## LaAg3Ni4O12 in Im-3, No. 204, (100) face
DFT (r2SCAN) results
surface energy σ: 2.0 J/m2

## kyanite (Al2SiO5)
DFT (r2SCAN) results
mean atomic volume: 9 Å^3/atom
observed: volume 9.14 Å³/atom (diffraction)

## CrCl2F in C2/m, No. 12
the RPA on the spins' coupling (on r²SCAN+U's orbitals) results
remark: too small to rank the orders
RPA energy difference ΔE = E(AFM) − E(FM): 0.0 meV per magnetic atom

## LaNi4Ga in P-6m2, No. 187, (30-31) face, no spin
DFT (r2SCAN) results
surface energy σ: 1.6 J/m2

## Sr3Ir2O7 in P2/c, (100) surface
DFT (r2SCAN) results
surface energy σ: 0.6 J/m2

## tantalum metal in Im-3m, No. 229
DFT (r2SCAN) results
calculated density: 16.65 g/cc
E_compound − E_competing phases: 9 meV atom⁻¹
atomization energy per atom: 7.96 eV/atom
DOS at E_F: 1.23 per eV per atom
observed: density 16600 kg/m³ (at STP), cohesive energy 781.6 kJ/mol (bcc (A2), enthalpy of atomisation)

## MgV4O10 in P21
r²SCAN+U results
calculated density: 3.36 g/cc
E_compound − E_competing phases: 50 meV atom⁻¹

## Fe8Co2Ga in C2/m, No. 12, (201) face
DFT (r2SCAN) results
WF: 4.1 eV

## ErCo2B2 in I4/mmm, (103) surface, no spin
DFT (r2SCAN) results
surface energy σ: 2.3 J/m2

## Zr3Co in Cmcm, (001) surface
DFT (r2SCAN) results
WF: 3.0 eV

## HoMoB4 in Pbam, No. 55
hybrid DFT (HSE06) results
remark: 4f levels left out
theoretical smallest direct gap: 0.63 eV

## Cu2MgSiSe2S2 in C2, No. 5
r²SCAN+rVV10 results
mean atomic volume: 20 Å^3/atom

## PrFe4B4 in P42/n
DFT (r2SCAN) results
shear strain at peak stress: 30 %
theoretical shear strength of the (001) planes in the a direction: 19.2 GPa

## TiMnPt2 in P4/mmm, No. 123, double counting: fixed, bands: r2scan, kelvin: 600
r²SCAN+DMFT at 600 K with a fixed double counting, paramagnetic results
DMFT bandgap E_g in the PM phase: 0.0 eV
largest long-lived local moment along one axis in paramagnetic DMFT: 3.80 Bohr magnetons
max. local √⟨m_z²⟩ (DMFT): 3.92 Bohr magnetons

## Ca3CoMnO6 in C2/c, No. 15, double counting: fixed, bands: pbesol, kelvin: 600
PBEsol+DMFT at 600 K with a fixed double counting results
share of the density of states projected onto magnetic ions at the poorer gap edge in dynamical mean-field theory (0 if there is no gap or a wide band sets it): 11 %

## β-silylpotassium
r²SCAN+rVV10 results
G-modulus: 11 GPa
E-modulus: 26 GPa

## CdAlSbTe in R3m, No. 160
G₀W₀@r²SCAN, before the exciton results
theoretical G₀W₀ quasiparticle gap (excitonic effects neglected): 1.93 eV

## orthorhombic thulium orthoferrite
r²SCAN+U results
remark: 4f moments left out
magnetic moment: 0.0 μB/atom

## half-Heusler MnCoSb in F-43m
DFT (r2SCAN) results
calculated density: 7.84 g/cc
E_compound − E_competing phases: 48 meV atom⁻¹
atomization energy per atom: 3.64 eV/atom
DOS at E_F: 0.68 per eV per atom

## thortveitite-type indium germanate
derived from r²SCAN and from AFQMC on cohesion (with the RPA's size correction) results
E_coh/V (AFQMC): 0.3725 eV/Å³

## LaMnSbO6 in P312, No. 149, start: r²SCAN
spin-polarised G₀W₀@r²SCAN (with PBEsol+U's spin-orbit coupling added) results
r2SCAN+G0W0 band gap with SOC: 4.46 eV
energy separation between spin-up and spin-down conduction band minima from single-shot GW on r2SCAN with SOC: 0.00 eV
onset of unoccupied d states measured from the conduction band bottom (G0W0+SOC, r2SCAN starting point): 0.00 eV

## suolunite (Ca2Si2O5(OH)2·H2O)
r²SCAN+rVV10 results
bulk modulus B_0: 70 GPa

## Fe3CoGa in R-3m, No. 166
DFT (r2SCAN) results
calculated density: 8.32 g/cc
E_compound − E_competing phases: 38 meV atom⁻¹
atomization energy per atom: 4.45 eV/atom
DOS at E_F: 0.58 per eV per atom

## RbInTe in Cmcm, No. 63, (010) face
DFT (r2SCAN) results
WF: 1.9 eV

## Na2O in Fm-3m
AFQMC on cohesion (against r²SCAN) results
ΔE_coh (AFQMC − DFT): 0.05 eV/atom

## antiperovskite K3OBr
DFT (r2SCAN) results
theoretical smallest direct gap: 1.36 eV

## MnGaGe in P4/nmm, (112) surface
DFT (r2SCAN) results
surface energy σ: 1.1 J/m2

## CaSnO3 in R-3
DFT (r2SCAN) results
bulk modulus B_0: 138 GPa
observed: CaSnO3 (Pnma): bulk modulus 162.6 GPa (single crystal, single-crystal X-ray diffraction under pressure)

## RbV4O8 in C2/m
r²SCAN+U results
bulk modulus B_0: 154 GPa

## BaSr2O3 in P-3m1, No. 164
DFT (r2SCAN) results
theoretical smallest direct gap: 3.08 eV

## AlSi6As in R3m, No. 160
hybrid DFT (HSE06) results
theoretical VBM–CBM gap: 0.4 eV

## CaVO2 in I41/amd, No. 141
r²SCAN+U results
mean atomic volume: 12 Å^3/atom